First-principles data

| crystal | symmetry | functional | volume [Å³ per atom] | experiment |
|---|---|---|---|---|
| alpha-Pt₂Si | - | hybrid DFT (HSE06) | 15.3 | volume 15.49 Å³/atom (diffraction) |
| Na₂In₂GeSe₆ | Cc | hybrid DFT (HSE06) | 29.8 | volume 28.33 Å³/atom (293 K, diffraction) |